First-principles data

Q: What does a Pourbaix diagram (r2SCAN, with tabulated energies of ions and oxides) give for tetragonal BaNb₄O₆ (P4/mmm, #123) (pH: 7)?
A: The energy above the Pourbaix hull at pH = 7 and E = 1.23 V is 1.59 eV atom⁻¹, the fraction of non-O, non-H atoms dissolved or released as gas at pH 7 and 1.23 V is 20 % and the volume ratio of oxygen-containing solid products to the parent phase at pH 7 and 1.23 V is 1.2.

Q: What does a Pourbaix diagram (r2SCAN, with tabulated energies of ions and oxides) give for Cu3Nb2O8 (P-1) (pH: 7)?
A: The energy above the Pourbaix hull at pH = 7 and E = 1.23 V is 0.03 eV atom⁻¹, the fraction of non-O, non-H atoms dissolved or released as gas at pH 7 and 1.23 V is 0.00 % and the volume ratio of oxygen-containing solid products to the parent phase at pH 7 and 1.23 V is 1.0.

Q: What does a Pourbaix diagram (r2SCAN+rVV10, with tabulated energies of ions and oxides) give for CaY2S4 (Pnma) (pH: 7)?
A: The energy above the Pourbaix hull at pH = 7 and E = 1.23 V is 5.19 eV atom⁻¹, the fraction of non-O, non-H atoms dissolved or released as gas at pH 7 and 1.23 V is 100 % and the volume ratio of oxygen-containing solid products to the parent phase at pH 7 and 1.23 V is 0.0.

Q: What does a Pourbaix diagram (r2SCAN, with tabulated energies of ions and oxides) give for orthorhombic Cd₂ZnS₃ (Imm2, #44) (pH: 7)?
A: The energy above the Pourbaix hull at pH = 7 and E = 1.23 V is 3.83 eV atom⁻¹, the fraction of non-O, non-H atoms dissolved or released as gas at pH 7 and 1.23 V is 100 % and the volume ratio of oxygen-containing solid products to the parent phase at pH 7 and 1.23 V is 0.0.

Q: What does a Pourbaix diagram (r2SCAN, with tabulated energies of ions and oxides) give for HfSi2O6 (C2/c) (pH: 7)?
A: The energy above the Pourbaix hull at pH = 7 and E = 1.23 V is 0.06 eV atom⁻¹, the fraction of non-O, non-H atoms dissolved or released as gas at pH 7 and 1.23 V is 33 % and the volume ratio of oxygen-containing solid products to the parent phase at pH 7 and 1.23 V is 0.6.

Task: estimate the a Pourbaix diagram (r2SCAN, with tabulated energies of ions and oxides) result for Lu2Ge2O7 (C2/m) (pH: 7).
Answer: energy above the Pourbaix hull at pH = 7 and E = 1.23 V 0.03 eV atom⁻¹, fraction of non-O, non-H atoms dissolved or released as gas at pH 7 and 1.23 V 100 % and volume ratio of oxygen-containing solid products to the parent phase at pH 7 and 1.23 V 0.0

Q: What does a Pourbaix diagram (r2SCAN, with tabulated energies of ions and oxides) give for hexagonal Zr₂GeN (P6₃/mmc, #194) (pH: 7)?
A: The energy above the Pourbaix hull at pH = 7 and E = 1.23 V is 5.82 eV atom⁻¹, the fraction of non-O, non-H atoms dissolved or released as gas at pH 7 and 1.23 V is 25 % and the volume ratio of oxygen-containing solid products to the parent phase at pH 7 and 1.23 V is 1.6.

Q: What does a Pourbaix diagram (r2SCAN, with tabulated energies of ions and oxides) give for CsCl-type LiAg (pH: 7)?
A: The energy above the Pourbaix hull at pH = 7 and E = 1.23 V is 2.13 eV atom⁻¹, the fraction of non-O, non-H atoms dissolved or released as gas at pH 7 and 1.23 V is 100 % and the volume ratio of oxygen-containing solid products to the parent phase at pH 7 and 1.23 V is 0.0.

Task: estimate the a Pourbaix diagram (r2SCAN, with tabulated energies of ions and oxides) result for orthorhombic HfTiO₄ (P2₁2₁2, #18) (pH: 7).
Answer: energy above the Pourbaix hull at pH = 7 and E = 1.23 V 0.04 eV atom⁻¹, fraction of non-O, non-H atoms dissolved or released as gas at pH 7 and 1.23 V 0.00 % and volume ratio of oxygen-containing solid products to the parent phase at pH 7 and 1.23 V 1.0

Q: What does a Pourbaix diagram (r2SCAN, with tabulated energies of ions and oxides) give for wurtzite-derived MnGeN₂ (pH: 7)?
A: The energy above the Pourbaix hull at pH = 7 and E = 1.23 V is 2.67 eV atom⁻¹, the fraction of non-O, non-H atoms dissolved or released as gas at pH 7 and 1.23 V is 75 % and the volume ratio of oxygen-containing solid products to the parent phase at pH 7 and 1.23 V is 0.6.

Q: What does a Pourbaix diagram (r2SCAN+rVV10, with tabulated energies of ions and oxides) give for triclinic Ge₁₃Sb₁₃Te₃₂ (P1, #1) (pH: 7)?
A: The energy above the Pourbaix hull at pH = 7 and E = 1.23 V is 4.17 eV atom⁻¹, the fraction of non-O, non-H atoms dissolved or released as gas at pH 7 and 1.23 V is 100 % and the volume ratio of oxygen-containing solid products to the parent phase at pH 7 and 1.23 V is 0.0.

Task: estimate the a Pourbaix diagram (r2SCAN, with tabulated energies of ions and oxides) result for orthorhombic Hf₂Al₃ (Fdd2, #43) (pH: 7).
Answer: energy above the Pourbaix hull at pH = 7 and E = 1.23 V 8.98 eV atom⁻¹, fraction of non-O, non-H atoms dissolved or released as gas at pH 7 and 1.23 V 0.00 % and volume ratio of oxygen-containing solid products to the parent phase at pH 7 and 1.23 V 2.3